First-principles data

CoS2 (Pa-3)
functional: BEEF-vdW
bulk elastic modulus: 107 GPa
experimental value: bulk modulus = 94 GPa (X-ray diffraction in a diamond anvil cell)

chalcopyrite ZnSnP2 (I-42d)
functional: vdW-DF3-opt2
bulk elastic modulus: 68 GPa
experimental value: bulk modulus = 69.4 GPa (chalcopyrite, 298 K)

NbAu2 (P6/mmm)
functional: revPBE+D3
unit cell dimension a: 4.606 Å
c-axis lattice parameter: 2.715 Å
experimental value: a = 4.63, c = 2.73 Å (diffraction)

indium(III) chloride (C2/m)
functional: r²SCAN0
theoretical min. direct gap: 6.36 eV

BaMnF4 (Cmc21)
functional: DFT (LDA)
formation energy: -3.19 eV/atom

aluminium iodide (P21/c)
functional: rev-vdW-DF2
formation energy: -0.64 eV/atom
experimental value: formation enthalpy = -315 kJ/mol, or -0.816 eV/atom (298 K)

Pd2HfIn (Fm-3m)
functional: DFT-PBEsol
unit cell dimension a: 6.501 Å
experimental value: a = 6.534 Å (polycrystal, powder X-ray diffraction)

rutile MgF2 (P42/mnm)
functional: rVV10
atomic volume: 11.2 Å³/atom
experimental value: volume = 10.88 Å³/atom (diffraction)

cubic Laves phase ScCo2
functional: BEEF-vdW
formation energy: -0.34 eV/atom
experimental value: formation enthalpy = -97.49 kJ/mol (powder, direct synthesis calorimetry)

Ba (Im-3m)
functional: optB86b-vdW
bulk elastic modulus: 10 GPa
experimental value: bulk modulus = 10.3 GPa (300 K)

beta-lithium aluminide (Fd-3m)
functional: DFT-PBEsol
formation energy: -0.17 eV/atom
experimental value: formation enthalpy = -13 kcal/mol (298 K)

C14 YOs2 (P63/mmc)
functional: DFT-PBEsol
formation energy: -0.28 eV/atom
experimental value: formation enthalpy = -74.4 kJ/mol (powder, direct synthesis calorimetry at 1473 K)

cooperite (platinum(II) sulfide)
functional: DFT-PBE
unit cell dimension a: 3.531 Å
c-axis lattice parameter: 6.112 Å
experimental value: a = 3.47, c = 6.1 Å (cooperite)

yttrium gallium garnet (Ia-3d)
functional: B3LYP
unit cell dimension a: 12.385 Å
experimental value: a = 12.29 Å (garnet, single crystal)

Sr(N3)2 (Fddd)
functional: DFT (LDA)
static εr: 6.1
experimental value: static permittivity = 8.3

alpha-magnesium bismuthide (P-3m1)
functional: rev-vdW-DF2
theoretical E_gap: 0.00 eV
experimental value: Mg3Bi2 (amorphous): optical gap = 0.15 eV (film, possibly lowered by composition fluctuations, optical measurements)

anti-ReO3 copper(I) nitride
functional: vdW-DF2
unit cell dimension a: 3.940 Å
experimental value: a = 3.815 Å (D0_9)

gamma-Ni31Si12
functional: HSEsol
stiffness matrix element C33: 327 GPa
stiffness matrix element C44: 68.8 GPa
stiffness matrix element C66: 76.0 GPa

Re3B (Cmcm)
functional: PBE0
formation energy: -0.27 eV/atom

Co2Si (Pnma)
functional: vdW-DF-cx
atomic volume: 10.3 Å³/atom
experimental value: volume = 10.89 Å³/atom (diffraction)

rock salt uranium nitride
functional: rev-vdW-DF2
formation energy: -1.46 eV/atom
experimental value: formation enthalpy = -290.5 kJ/mol (calorimetry)

CuMnO2 (C2/m)
functional: SCAN
remark: in its own antiferromagnetic order
net magnetization: 0.00 Bohr magnetons per atom

chalcopyrite zinc germanium arsenide
functional: r²SCAN0
unit cell dimension a: 5.652 Å
c-axis lattice parameter: 11.142 Å
experimental value: a = 5.672, c = 11.153 Å (chalcopyrite, 298 K)

niobium triselenide (P21/m)
functional: SCAN
orientation-averaged shear modulus G: 21.9 GPa
isotropic modulus of elasticity E: 54.3 GPa
orientation-averaged Poisson's ratio: 0.236
stiffness matrix element C11: 35.1 GPa
stiffness matrix element C12: 12.1 GPa
stiffness matrix element C13: 18.8 GPa
experimental value: Young's modulus = 250 GPa (298 K, along chain axis, vibrating reed)

Ba2BiInS5 (Cmc21)
functional: DFT-r2SCAN
formation energy: -1.49 eV/atom

thulium orthoferrite (Pnma)
functional: revPBE+D3
unit cell dimension a: 5.596 Å
lattice parameter b: 7.560 Å
c-axis lattice parameter: 5.193 Å
experimental value: a = 5.576, b = 7.584, c = 5.251 Å (diffraction, on the paper's own axes)

Co3S4 (Fd-3m)
functional: AM05
Co spin magnetic moment ms: 0.00 μB

orthorhombic ZnSiN2 (Pna21)
functional: DFT (LDA)
unit cell dimension a: 5.195 Å
lattice parameter b: 6.171 Å
c-axis lattice parameter: 4.983 Å
experimental value: a = 5.246, b = 6.28, c = 5.022 Å (powder XRD, on the paper's own axes)

CsCuS6 (P-1)
functional: DFT-HSE06
formation energy: -0.38 eV/atom

α-tin monoselenide, on the r2SCAN+rVV10 structure
functional: QSGW with the vertex
theoretical E_gap: 1.39 eV
experimental value: band gap = 0.89 eV (orthorhombic (GeS-type, Pnma), single crystal, 300 K, optical absorption)

B20 PtAl (P213)
functional: DFT-r2SCAN
energy of cohesion: 5.75 eV/atom

Mn3Sn (P63/mmc)
functional: vdW-DF3-opt2
Mn spin magnetic moment ms: 2.37 μB
experimental value: ordered moment = 2.54 μB (single crystal, for Mn, single-crystal neutron diffraction at 300 K)